Q: What does WC give for RuCo3Cu2 (space group Pmmm)?
A: The D(E) averaged from about 0.2 eV below to about 0.2 eV above EF is 1.093 states/eV per atom, the spin polarisation in the vicinity of the Fermi level is -44.37 % and the largest on-site spin moment is 1.647 μ_B.

Task: estimate the DFT (LDA) result for 1T'-TaTe2 (space group C2/m) (-2% uniaxial strain along [100]).
Answer: D(E) averaged from about 0.2 eV below to about 0.2 eV above EF 0.360 states/eV per atom

Task: estimate the r2SCAN+rVV10 result for GaB3As4 (space group Imm2) (3 GPa).
Answer: D(E) averaged from about 0.2 eV below to about 0.2 eV above EF 0.084 states/eV per atom

Q: What does DFT (LDA) give for CaCoNiAs2 (space group I-4m2) (+2% biaxial strain in the (110) plane, other dimensions held)?
A: The D(E) averaged from about 0.2 eV below to about 0.2 eV above EF is 0.893 states/eV per atom, the spin polarisation in the vicinity of the Fermi level is -20.01 % and the largest on-site spin moment is 0.369 μ_B.

Q: What does DFT-PBE give for VTi2Si6 (space group Fmmm)?
A: The D(E) averaged from about 0.2 eV below to about 0.2 eV above EF is 0.656 states/eV per atom.

Q: What does WC give for Ge2Sn (space group P3m1)?
A: The D(E) averaged from about 0.2 eV below to about 0.2 eV above EF is 0.072 states/eV per atom.

Task: estimate the DFT (LDA) result for Nb4CrN5 (space group R-3m).
Answer: D(E) averaged from about 0.2 eV below to about 0.2 eV above EF 0.475 states/eV per atom, spin polarisation in the vicinity of the Fermi level -7.96 % and largest on-site spin moment 1.668 μ_B

Q: What does DFT-PBEsol give for δ′-NbN (space group P63/mmc) (started as P63/mmc)?
A: The D(E) averaged from about 0.2 eV below to about 0.2 eV above EF is 0.206 states/eV per atom, the average band velocity magnitude at EF is 4.716 10⁵ m/s, the isotropic shear modulus μ (Hill approximation) is 209.7 GPa, the Young's modulus E in the Hill approximation is 522.5 GPa, the elastic tensor component C11 is 616.5 GPa and the elastic tensor component C12 is 230.2 GPa.
Experiment gives NbN (hexagonal epsilon-NbN, P63/mmc) a shear modulus of 200.5 GPa (ceramic, 300 K, ultrasonic interferometry). Experiment gives NbN (ε, hexagonal, P63/mmc) a Young's modulus of 483.4 GPa.

Q: What does DFT-PBE give for Sn2P (space group I41/amd)?
A: The D(E) averaged from about 0.2 eV below to about 0.2 eV above EF is 0.368 states/eV per atom.

Task: estimate the rev-vdW-DF2 result for InPN2 (space group Pmmn).
Answer: D(E) averaged from about 0.2 eV below to about 0.2 eV above EF 0.136 states/eV per atom

Task: estimate the DFT (LDA) result for HfTaPd2Si4 (space group Pm) (+2% biaxial strain in the (100) plane).
Answer: D(E) averaged from about 0.2 eV below to about 0.2 eV above EF 0.308 states/eV per atom

Task: estimate the DFT-PBE result for Heusler VNi2Sn (space group Fm-3m) (remark: not the ground state).
Answer: D(E) averaged from about 0.2 eV below to about 0.2 eV above EF 1.252 states/eV per atom, average band velocity magnitude at EF 1.924 10⁵ m/s, spin polarisation in the vicinity of the Fermi level 47.89 %, elastic tensor component C11 159.8 GPa, elastic tensor component C12 161.6 GPa and elastic tensor component C44 59.84 GPa

Task: estimate the AM05 result for CaY2CrO6 (space group R-3) ((0001) biaxial strain, ε = -2%).
Answer: D(E) averaged from about 0.2 eV below to about 0.2 eV above EF 0.562 states/eV per atom, spin polarisation in the vicinity of the Fermi level 100 % and largest on-site spin moment 1.898 μ_B

Q: What does revPBE give for Fe3Co2Mn (space group P-3m1) ((0001) biaxial strain, ε = +1%)?
A: The D(E) averaged from about 0.2 eV below to about 0.2 eV above EF is 0.858 states/eV per atom, the spin polarisation in the vicinity of the Fermi level is 37.97 % and the largest on-site spin moment is 2.608 μ_B.

Task: estimate the LAK result for TiMoN2 (space group P-6m2).
Answer: D(E) averaged from about 0.2 eV below to about 0.2 eV above EF 0.256 states/eV per atom and average band velocity magnitude at EF 2.224 10⁵ m/s

Task: estimate the PW91 result for WHfCSi (space group R3m) (remark: doubtful).
Answer: D(E) averaged from about 0.2 eV below to about 0.2 eV above EF 0.280 states/eV per atom

Q: What does DFT-PBEsol give for tellurium (space group Pm-3m) (4 GPa)?
A: The D(E) averaged from about 0.2 eV below to about 0.2 eV above EF is 0.514 states/eV per atom and the average band velocity magnitude at EF is 16.67 10⁵ m/s.

Q: What does DFT-PBE give for Sr2TiNbO6 (space group P4/mmm) ([001] axis strained uniaxially by -1.2%)?
A: The D(E) averaged from about 0.2 eV below to about 0.2 eV above EF is 0.190 states/eV per atom.

Q: What does PBE+SOC give for ordered WGe0.5Si1.5 (space group Amm2) ((100) biaxial strain, ε = +1.5%)?
A: The D(E) averaged from about 0.2 eV below to about 0.2 eV above EF is 0.135 states/eV per atom.

Q: What does DFT (LDA) give for tetratantalum hafnium pentacarbide (space group R-3m) ((0001) biaxial strain, ε = +1%)?
A: The D(E) averaged from about 0.2 eV below to about 0.2 eV above EF is 0.268 states/eV per atom.

Task: estimate the DFT-PBE result for Ba2RuSnO6 (space group P4/mmm).
Answer: D(E) averaged from about 0.2 eV below to about 0.2 eV above EF 0.317 states/eV per atom

Q: What does optB86b-vdW give for Pt3Cd3Ga2 (space group Pmm2)?
A: The D(E) averaged from about 0.2 eV below to about 0.2 eV above EF is 0.327 states/eV per atom.

Task: estimate the DFT-PBE result for Sr2RuNbO6 (space group I4/m) ((001) biaxial strain, ε = -1%).
Answer: D(E) averaged from about 0.2 eV below to about 0.2 eV above EF 0.331 states/eV per atom, spin polarisation in the vicinity of the Fermi level -86.61 %, largest on-site spin moment 0.767 μ_B, strain energy Es 2.705 meV/atom and average in-plane normal stress (+ tensile, − compressive) -3.122 GPa

Task: estimate the DFT (LDA) result for TiReTe4 (space group P-6m2) (4 GPa).
Answer: D(E) averaged from about 0.2 eV below to about 0.2 eV above EF 0.805 states/eV per atom

Task: estimate the DFT-PBE result for cadmium hafnate (space group Pm-3m) (remark: doubtful).
Answer: D(E) averaged from about 0.2 eV below to about 0.2 eV above EF 0.059 states/eV per atom

Q: What does DFT-r2SCAN give for ZrPtSe4 (space group P-3m1)?
A: The D(E) averaged from about 0.2 eV below to about 0.2 eV above EF is 0.125 states/eV per atom.

Task: estimate the WC result for Nb2Ru4CuAl3 (space group Amm2) ((010) biaxial strain, ε = +1.6%).
Answer: D(E) averaged from about 0.2 eV below to about 0.2 eV above EF 0.520 states/eV per atom

Q: What does DFT-PBE give for TaWN2 (space group Pmm2) ((100) biaxial strain, ε = -1.5%)?
A: The D(E) averaged from about 0.2 eV below to about 0.2 eV above EF is 0.398 states/eV per atom, the average band velocity magnitude at EF is 5.276 10⁵ m/s, the strain energy Es is 12.04 meV/atom and the average in-plane normal stress (+ tensile, − compressive) is -11.96 GPa.

Q: What does DFT-r2SCAN give for ordered W0.4Mo0.6 (space group C2/m)?
A: The D(E) averaged from about 0.2 eV below to about 0.2 eV above EF is 0.502 states/eV per atom.

Task: estimate the DFT-PBE result for Ni2AuCuSn4 (space group P2/m).
Answer: D(E) averaged from about 0.2 eV below to about 0.2 eV above EF 0.432 states/eV per atom

Q: What does PBE+U give for Bi2RuAlO6 (space group R-3)?
A: The D(E) averaged from about 0.2 eV below to about 0.2 eV above EF is 0.454 states/eV per atom, the spin polarisation in the vicinity of the Fermi level is -78.96 % and the largest on-site spin moment is 0.624 μ_B.

Task: estimate the DFT-PBEsol result for TaVSe5 (space group I4mm) (at 1.5 GPa).
Answer: D(E) averaged from about 0.2 eV below to about 0.2 eV above EF 0.675 states/eV per atom and largest on-site spin moment 0.000 μ_B